Calculated properties

Formula & Symmetry & Case & Method & Remark & Result & experimental value \\
\hline
CrPt6Al & P4/mmm & on the lattice of CrPt6In & GGA-PBEsol & - & average DOS within approximately ±0.2 eV of the Fermi level 1.161 states/eV per atom; spin polarisation near the Fermi level 45.95 %; largest atomic spin magnetic moment 2.706 μ_B; MAE per atom (> 0 for easy axis) -0.042 meV/atom; MAE per unit volume (positive for easy-axis anisotropy) -0.439 MJ/m³; orbital part of the moment on the most strongly magnetic element 0.138 μ_B & - \\
rhombohedral Mo$_{3}$Ir$_{2}$Cu$_{3}$ & R32, #155 & - & HSE & - & average DOS within approximately ±0.2 eV of the Fermi level 0.541 states/eV per atom & - \\
tetragonal Sc$_{3}$CoPt$_{2}$ & P4/mmm, #123 & at 12 GPa & PBEsol+SOC & - & average DOS within approximately ±0.2 eV of the Fermi level 0.630 states/eV per atom; maximum absolute m$_{orb}$ over all atomic sites 0.026 μ_B & - \\
cubic IrRu$_{7}$ & Fm$\bar{3}$m, #225 & - & HSE & - & average DOS within approximately ±0.2 eV of the Fermi level 0.654 states/eV per atom & - \\
orthorhombic TaMo$_{3}$Rh$_{2}$Co$_{2}$ & Fmm2, #42 & - & GGA-PBEsol & - & average DOS within approximately ±0.2 eV of the Fermi level 0.749 states/eV per atom & - \\
tetragonal Fe$_{5}$Co$_{3}$PtNi & P4mm, #99 & - & DFT-LDA & - & average DOS within approximately ±0.2 eV of the Fermi level 0.933 states/eV per atom; spin polarisation near the Fermi level -58.72 %; largest atomic spin magnetic moment 2.682 μ_B & - \\
rhombohedral ordered Hg$_{0.6}$Cd$_{0.4}$Se & R$\bar{3}$m, #166 & - & GGA-PBEsol & doubtful: the average over energy may be far from the value at the Fermi level itself, and can even change the other way & average DOS within approximately ±0.2 eV of the Fermi level 0.427 states/eV per atom & - \\
In2Se & C2/m & at 4 GPa & BEEF-vdW & - & average DOS within approximately ±0.2 eV of the Fermi level 0.175 states/eV per atom & - \\
tetragonal CaCoNiGe$_{2}$ & P4$_{2}$/mmc, #131 & - & GGA-PBEsol & - & average DOS within approximately ±0.2 eV of the Fermi level 0.681 states/eV per atom; spin polarisation near the Fermi level 1.67 %; largest atomic spin magnetic moment 0.499 μ_B; modulus of rigidity (Hill average) 54.10 GPa; aggregate Young's modulus Y (VRH) 137.7 GPa; C$_{11}$ 171.1 GPa & - \\
NiAs-type MoN & P63/mmc & +5.4% shear strain between [11-20] and [1-100] & HSE & - & average DOS within approximately ±0.2 eV of the Fermi level 0.372 states/eV per atom; average Fermi velocity 8.753 10⁵ m/s & - \\
tetragonal NbPt$_{2}$Co & P4/mmm, #123 & - & GGA-PBEsol & - & average DOS within approximately ±0.2 eV of the Fermi level 0.427 states/eV per atom; average Fermi velocity 2.793 10⁵ m/s & - \\
CuAu-type NiPt & - & - & r2SCAN+SOC & - & average DOS within approximately ±0.2 eV of the Fermi level 1.029 states/eV per atom; largest atomic spin magnetic moment 0.888 μ_B; maximum absolute m$_{orb}$ over all atomic sites 0.096 μ_B & Ni0.5Pt0.5 (alloy, Fm-3m): ordered moment 0.28 μB (for Ni, magnetic diffuse neutron scattering) \\
orthorhombic BaCa$_{2}$Pb & Cmcm, #63 & - & r²SCAN & - & average DOS within approximately ±0.2 eV of the Fermi level 0.353 states/eV per atom; modulus of rigidity (Hill average) 12.20 GPa; aggregate Young's modulus Y (VRH) 30.69 GPa; ν (Hill average) 0.258; v$_{L}$ (polycrystal) 2.938 km/s; v$_{t}$ (polycrystal) 1.677 km/s & - \\
tetragonal TaMoN & P4/nmm, #129 & at 6 GPa & BEEF-vdW & - & average DOS within approximately ±0.2 eV of the Fermi level 0.268 states/eV per atom & - \\
trigonal Ir$_{2}$Ni & P$\bar{3}$m1, #164 & +0.75% biaxial strain in the (11-20) plane & PBEsol+SOC & - & average DOS within approximately ±0.2 eV of the Fermi level 1.362 states/eV per atom; average Fermi velocity 3.540 10⁵ m/s & - \\
rhombohedral In$_{4}$AlN$_{4}$Sb & R3m, #160 & - & DFT-LDA & - & average DOS within approximately ±0.2 eV of the Fermi level 0.158 states/eV per atom & - \\